First-principles data

compound, symmetry, system, theory, result, measured
Hf2Ni, "I4/mcm, #140", -, DFT (PBE), DOS within ~0.2 eV of EF 0.987 states/eV per atom, -
Ga3P2Sb, "I-4m2, #119", -, DFT (PBEsol), calculated Eg (direct) 0.436 eV, "Ga3P2Sb (alloy, F-43m): band gap 1.7 eV (film, spectroscopic ellipsometry)"
LaRu2Si2, "I4/mmm, #139", -, DFT (PBE), DOS within ~0.2 eV of EF 0.442 states/eV per atom, -
ordered Mg0.5Hg0.5S, "P-4m2, #115", -, DFT (PBEsol), C13 51.65 GPa; C33 64.81 GPa; C44 24.03 GPa; polycrystalline Poisson's ratio ν (Hill average) 0.371; polycrystalline longitudinal sound velocity 3.998 km/s; polycrystalline transverse sound velocity 1.809 km/s, -
C2SiTi, "R3m, #160", +0.75% biaxial strain in the (0001) plane, GW (G0W0 from PBE), calculated Eg (direct) 1.960 eV, -
rock-salt HfC, Fm-3m, at 16 GPa, DFT (r2SCAN), ρ(300 K) 10.6 uOhm cm, "HfC (cubic, Fm-3m) at ambient pressure: resistivity 40 μΩ cm (293 K)"
cubic CTi, -, -, DFT (r2SCAN), electron-phonon coupling constant λ 0.204; mean free path of electrons at 300 K 23.24 nm, -
2H-LiNbS2, P63/mmc, -0.5% uniaxial strain along [0001], DFT (PBEsol), cell volume per atom 15.4 Å³/atom, unstrained LiNbS2 (P63/mmc): volume 15.49 Å³/atom (diffraction)
w-BN, -, +1.5% shear strain between [1-100] and [0001], DFT (PBEsol), mean nearest-neighbor separation 1.556 Å; shortest N–neighbor distance in the first coordination shell 1.554 Å; distance from N to its farthest first-shell neighbor 1.574 Å, -
IrPtW2, "Pmm2, #25", -, DFT (PBE), ΔHf -0.28 eV per atom, -
ScAlN2, R-3m, on the lattice of InAlN2, BLYP, calculated Eg (direct) 2.613 eV, -
NTiW, "P3m1, #156", on the lattice of TiWC, DFT (r2SCAN), (ρλ)_ab 10.16 10⁻¹⁶ Ω m²; (ρλ)_c 9.085 10⁻¹⁶ Ω m², -